DFT results

* Ca2 Cu1 In1 P2 in No. 187: r2SCAN softest optical mode frequency at q = 0 (negative if unstable) -168.5 cm⁻¹
* ordered GaSe0.5S0.5 in No. 160, -1% [1-100] uniaxial strain: DD-RSH-CAM+SOC computed electronic band gap 2.24 eV
* Al2 Au1 Nb1 in No. 123, +2% biaxial strain parallel to (100), zero out-of-plane strain: optB88-vdW density of states N(E) averaged over approximately EF ± 0.2 eV 0.342 states/eV per atom, mean magnitude of the group velocity on the Fermi surface 4.788 10⁵ m/s, strain energy 11.67 meV per atom, mean in-plane stress (negative in compression) 5.603 GPa
* D1a WNi4, -1% [100] uniaxial strain: r2SCAN softest optical mode frequency at q = 0 (negative if unstable) 179.8 cm⁻¹
* C6 Pb1 Si5 in No. 25: GFN1-xTB (tight binding) mean atomic volume 12.0 Å³ per atom
* Ca3FeCu2O6 in C2/m: PBEsol density of states N(E) averaged over approximately EF ± 0.4 eV 0.217 states/eV per atom, spin polarization P close to the Fermi level -42.73 %, Voigt–Reuss–Hill shear modulus 64.87 GPa, E_VRH 167.1 GPa, highest Γ-point phonon frequency of the simulation cell 612.8 cm⁻¹, maximum local spin moment 2.520 Bohr magnetons
* Co1 Ga1 Mn2 in No. 216, (001) in-plane biaxial strain of +3.6%: SevenNet-l3i5 (machine-learned potential) mean atomic volume 12.7 Å³ per atom
* ZrRhPdCu in Pmmm: PBEsol mean atomic volume 14.8 Å³ per atom
* Ga1 Zr2 in No. 194: GAM formation energy -0.50 eV/atom; vs expt.: Ga1 Zr2 (I4/mcm): formation enthalpy = -160.2 kJ/mol, or -0.5535 eV/atom (powder, high-temperature direct synthesis calorimetry)
* ordered BaAl0.5Ga1.5Te4 in No. 111: N12 harmonic mean of the directional hole effective masses 0.309 mₑ, highest Γ-point phonon frequency of the simulation cell 318.5 cm⁻¹, ΔE_mix vs. P4/nbm BaAl2Te4 and P4/nbm BaGa2Te4 1.922 meV per atom
* InGa3N4 in P-4m2, +1.5% uniaxial strain along [100]: PET-OMat-S+D3(BJ) (machine-learned potential) mean atomic volume 12.6 Å³ per atom
* O1 Sc6 in No. 162, at p = 2 GPa: HSE06 computed electronic band gap 0.00 eV
* CdHgS2 in P-4m2, 4 + 4 superlattice: WC (remark: doubtful: the gap is so narrow that the bands may be crossed or inverted) computed electronic band gap 0.07 eV
* zinc tin arsenide in No. 115: GW (G₀W₀@HSE06) computed minimum direct band gap 0.603 eV; vs expt.: ZnSnAs2 (I-42d): band gap = 0.7 eV (polycrystal, thermal gap from Arrhenius slope of high-temperature conductivity)
* BiSb3P4S4 in P1: LAK computed electronic band gap 1.29 eV
* HfSc3Ta4Ga4 in I4mm, -1.5% uniaxial strain along [100]: r2SCAN softest optical mode frequency at q = 0 (negative if unstable) 55.69 cm⁻¹
* Cr1 Fe3 Zr2 in No. 166: SOGGA (remark: not the ground state) density of states N(E) averaged over approximately EF ± 0.4 eV 1.178 states/eV per atom, spin polarization P close to the Fermi level -15.40 %, maximum local spin moment 0.796 Bohr magnetons
* Ca1 F4 Rb2 in No. 139: PBEsol (remark: without LO-TO splitting) highest Γ-point phonon frequency 422 cm⁻¹
* ordered Sn0.2Ge0.2Si0.6 in No. 160: PET-OMat-S (machine-learned potential) single-crystal elastic constant C44 38.53 GPa, Poisson's ratio (Voigt–Reuss–Hill average) 0.232, empirical Vickers hardness estimate 6.405 GPa, longitudinal wave speed cL in a polycrystal 5.637 km/s, shear sound speed (polycrystalline) 3.328 km/s, Debye temperature from elastic constants 381.1 K
* Rb3ClBr2 in Immm: HSE06 mean atomic volume 40.6 Å³ per atom
* ordered Mo0.5W0.5SeTe in No. 187: rVV10 single-crystal elastic constant C33 53.20 GPa, single-crystal elastic constant C44 15.29 GPa, Poisson's ratio (Voigt–Reuss–Hill average) 0.229
* gamma-CsPbI3 in Pnma, +1% biaxial strain in the (001) plane, other dimensions held: HSE06 mean nearest-neighbour distance 3.352 Å, shortest Cs–neighbor distance in the first coordination shell 3.995 Å, largest Cs–ligand distance in the first coordination shell 4.578 Å
* In3 Zr1 in No. 139, +2.4% biaxial strain parallel to (001), zero out-of-plane strain: HSEsol softest optical mode frequency at q = 0 (negative if unstable) 74.09 cm⁻¹
* ordered CdSe0.8Te0.2 in No. 160: SevenNet-0 (machine-learned potential) mean atomic volume 31.1 Å³ per atom
* O12 Pb3 Sn5 in No. 1: r2SCAN average nearest-neighbor distance around Sn (CN = 6) 2.425 Å
* Al2 Ru1 Ti1 in No. 216, (001) in-plane biaxial strain of +1.2%: PET-MAD-S 1.6 (machine-learned potential) mean atomic volume 14.5 Å³ per atom
* Mo1 Zr5 in No. 65: PBEsol density of states N(E) averaged over approximately EF ± 0.2 eV 1.293 states/eV per atom, Voigt–Reuss–Hill shear modulus 35.12 GPa, E_VRH 94.70 GPa, Poisson's ratio (Voigt–Reuss–Hill average) 0.348, longitudinal wave speed cL in a polycrystal 4.546 km/s, shear sound speed (polycrystalline) 2.193 km/s
* delta′-niobium mononitride, +1.6% [0001] uniaxial strain: r2SCAN lattice parameter a 2.961 Å, length of lattice vector c 5.673 Å, density 8.246 g/cm³, mean nearest-neighbour distance 2.221 Å, shortest N–neighbor distance in the first coordination shell 2.221 Å, largest N–ligand distance in the first coordination shell 2.221 Å; vs expt.: unstrained NbN (hexagonal): density = 8.4 g/cm³; unstrained NbN (δ', anti-NiAs type, P63/mmc): a = 2.968, c = 5.549 Å (298 K)
* Ba4SnGeSeS7 in P1: r²SCAN+D3(BJ)-ATM (remark: doubtful: it includes the strain energy of another functional's geometry) formation energy -1.75 eV/atom
* Ni1 Ru2 W1 in No. 123: PBEsol+SOC density of states N(E) averaged over approximately EF ± 0.2 eV 0.618 states/eV per atom
* ordered Cs0.5K1.5AuSb in No. 6: r²SCAN50 computed minimum direct band gap 3.318 eV
* Pt2 Sn1 Y2 in No. 71: r2SCAN softest optical mode frequency at q = 0 (negative if unstable) 73.29 cm⁻¹, λ 0.432, electron MFP at 300 K 5.362 nm